Task: estimate the PBE+D3(BJ) result for Bi₂InSbTe₆ (No. 8).
Answer: length of lattice vector a 7.490 Å, cell parameter along the b axis 4.324 Å, unit-cell parameter c 20.03 Å, volumetric mass density 7.327 g cm⁻³, average nearest-neighbor distance 3.038 Å and average distance between In and its 6 nearest neighbours 3.024 Å

Q: What does DFT-PBEsol give for CuAl₂O₄ spinel?
A: The length of lattice vector a is 8.112 Å, the volumetric mass density is 4.517 g cm⁻³, the average nearest-neighbor distance is 1.925 Å and the average distance between Cu and its 4 nearest neighbours is 1.956 Å.
In the lab, it shows a = 8.07 Å (spinel) and a density of 4.55 g/cm³ (spinel, X-ray density).

Q: What does DFT-PBEsol give for Bi2O2Se (I4/mmm)?
A: The length of lattice vector a is 3.877 Å, the unit-cell parameter c is 12.15 Å, the volumetric mass density is 9.617 g cm⁻³, the average nearest-neighbor distance is 2.506 Å and the shortest interatomic distance d_min is 2.317 Å.
Experiment gives it a = 3.88, c = 12.16 Å (tetragonal layered).

Task: estimate the PBE+D3(BJ) result for BiSbGa₂Te₆ (No. 6).
Answer: length of lattice vector a 6.991 Å, cell parameter along the b axis 4.260 Å, unit-cell parameter c 11.15 Å, volumetric mass density 6.390 g cm⁻³, average nearest-neighbor distance 2.707 Å and angle β between the conventional lattice vectors a and c 104.7 deg

Q: What does DFT (LDA) give for zinc-blende AlP (F-43m)?
A: The length of lattice vector a is 5.437 Å.
As measured, it has a = 5.42 Å (zinc blende).

Task: estimate the DFT (LDA) result for ordered ZnSe₀.₈Te₀.₂ (No. 8).
Answer: length of lattice vector a 6.939 Å, cell parameter along the b axis 4.007 Å and unit-cell parameter c 16.51 Å

Q: What does DFT-PBE give for the Sn_In defect in LiInO₂ (No. 141) (1 in 8)?
A: The length of lattice vector a is 4.371 Å, the unit-cell parameter c is 9.707 Å, the average of the 6 shortest interatomic distances from the doping site is 2.136 Å and the change in average atomic volume is 1.805 %.

Task: estimate the DFT-PBEsol result for 4H-SiC.
Answer: length of lattice vector a 3.078 Å and unit-cell parameter c 10.07 Å
In the lab, it shows a = 3.081, c = 10.085 Å (4H).

Q: What does DFT (r2SCAN) give for the Mo_W defect in WO₃ (No. 113) (1 in 8)?
A: The length of lattice vector a is 7.591 Å, the unit-cell parameter c is 3.898 Å, the average of the 6 shortest interatomic distances from the doping site is 1.927 Å and the change in average atomic volume is 0.119 %.

Task: estimate the DFT-PBEsol result for the Mg_Na defect in Na₂Zn₂S₃ (No. 14) (1 in 8).
Answer: length of lattice vector a 6.918 Å, cell parameter along the b axis 7.018 Å, unit-cell parameter c 6.937 Å, average of the 3 shortest interatomic distances from the doping site 2.471 Å and change in average atomic volume 0.282 %

Q: What does DFT-PBEsol give for Cd substituting for Al in Mo2CuNiAl8 (P4/mmm) (1 in 16)?
A: The length of lattice vector a is 6.133 Å, the unit-cell parameter c is 5.545 Å, the average of the 10 shortest interatomic distances from the doping site is 2.856 Å and the change in average atomic volume is 1.355 %.

Q: What does DFT (LDA) give for VBC (No. 187)?
A: The length of lattice vector a is 2.755 Å and the unit-cell parameter c is 3.338 Å.